First-principles data

| compound | symmetry | case | lab value | functional | remark | result |
|---|---|---|---|---|---|---|
| hexagonal CsZnP | P-6m2, No. 187 | - | - | PET-MAD-S 1.6 (machine-learned potential) | - | E_f -0.55 eV/atom |
| orthorhombic MgAg3 | Pmmn, No. 59 | - | MgAg3 (Pm-3m): volume 17.34 Å³/atom (diffraction) | EAM (force field) | - | average volume per atom 18.3 A^3/atom |
| monoclinic Ni3AlAg2Cu9 | Cm, No. 8 | - | - | GGA-PBEsol | - | average volume per atom 12.1 A^3/atom |
| triclinic Cr2VNb2N5 | P1, No. 1 | P1 site ordering | - | MACE-MPA-0 (machine-learned potential) | - | polycrystalline shear wave velocity 3.269 km/s; elastic-constant Debye temperature TD 514.4 K |
| trigonal ordered Ba0.5Sr0.5O | P-3m1, No. 164 | - | - | GGA-PBEsol | - | average volume per atom 18.2 A^3/atom |
| orthorhombic YCo | Cmcm, No. 63 | - | a = 4.106, b = 10.358, c = 3.906 Å (single-crystal and powder diffraction, on the paper's own axes) | GGA-PBEsol | - | density ρ 6.381 g/cm^3; mean nearest-neighbour (NN) spacing 2.540 Å; cell length a 3.987 Å; cell length b 10.11 Å; lattice constant c 3.817 Å; average distance from the Co site to its 9 nearest neighbors 2.752 Å |
| monoclinic C7H4Cl2O | P21, No. 4 | +3% biaxial strain parallel to (001), zero out-of-plane strain | - | HSE06+D3 | - | electron effective mass 3.83 m_0 |
| rhombohedral KIrSe2 | R-3m, No. 166 | in the KIrS2 lattice | - | DFT-LDA | - | computed band gap Eg 0.95 eV |
| monoclinic Co6Cu3AlIn2 | C2/m, No. 12 | - | - | PET-OMat-S (machine-learned potential) | - | bulk modulus K 136 GPa |
| epsilon-MoO3 | - | +3% [100] uniaxial strain, lateral dimensions fixed | unstrained MoO3 (Pnma): optical gap 3.05 eV (direct edge, optical spectra) | M08-SO | - | computed band gap Eg 6.94 eV |
| tetragonal ordered Hf0.5Ti0.5O2 | P4/nmm, No. 129 | - | - | GGA-PBEsol | - | electron effective mass 1.11 m_0 |
| NaLaTi2O6 | P4/mmm | -1.6% uniaxial strain along [110] | - | HSEsol | - | computed minimum direct band gap 3.600 eV |
| orthorhombic ordered Cd0.75Mg0.125Zn0.125S0.75Se0.25 | Fmm2, No. 42 | under biaxial strain of +3.6% in the (010) plane | - | GLLB-SC | - | computed band gap Eg 1.83 eV |
| cubic TaRuFeIn | F-43m, No. 216 | - | - | N12 | - | frequency of the lowest Γ-point optical mode (negative values denote imaginary frequencies) 155.8 cm-1 |
| monoclinic SbSe2 | C2/m, No. 12 | under biaxial strain of -1% in the (001) plane | - | DFT-LDA | - | electron effective mass 0.23 m_0 |
| orthorhombic TaMoAuAl5 | Pmm2, No. 25 | - | - | HSE06 hybrid DFT | - | average volume per atom 15.5 A^3/atom |
| beta-Si3N4 | P63/m, No. 176 | -2.4% [0001] uniaxial strain, lateral dimensions fixed | unstrained Si3N4 (beta, P63/m): highest zone-centre phonon 1045 cm⁻¹ (ceramic, 300 K, micro-Raman) | GGA-PBEsol | without LO-TO splitting | top zone-centre optical mode 1075 cm-1 |
| rhombohedral Y2C3N6 | R-3c, No. 167 | under biaxial strain of +1.2% in the (0001) plane | - | HSE06 hybrid DFT | - | cell length a 6.536 Å; lattice constant c 29.44 Å; density ρ 2.725 g/cm^3; mean nearest-neighbour (NN) spacing 1.425 Å; distance from yttrium to the closest atom in its first coordination shell 2.343 Å; maximum first-shell bond length around yttrium 2.395 Å |
| Rb2NiBrCl2I | Amm2 | on the lattice of Rb2PdBrCl2I | - | GGA-PBEsol | doubtful | direction-averaged hole mass mh (harmonic mean) 3.843 m_0 |
| tetragonal ZrRu2N | P4/nmm, No. 129 | in the ZrNb2N lattice | - | HSE12s | - | DOS near EF (about ±0.2 eV) 0.407 states/eV per atom; spin polarization near EF -56.96 %; largest atomic spin magnetic moment 1.273 μB |
| monoclinic ordered TaSe0.25S2.75 | Pm, No. 6 | under biaxial strain of -2% in the (010) plane | - | r2SCAN+D3(BJ) | - | average volume per atom 18.2 A^3/atom |
| K2Au2ZrTe4 | C222 | - | - | r2SCAN meta-GGA | - | median energy of optical transitions 3.440 eV |
| monoclinic SrAu2Se2 | C2/c, No. 15 | - | - | GGA-PBEsol | - | density ρ 8.618 g/cm^3; mean nearest-neighbour (NN) spacing 2.623 Å; cell length a 5.482 Å; cell length b 14.87 Å; lattice constant c 6.071 Å; conventional unit cell angle β 95.19 ° |
| hexagonal La2ScFeO6 | P-6m2, No. 187 | - | - | r2SCAN meta-GGA | - | net magnetic moment μ 0.50 Bohr magnetons per atom |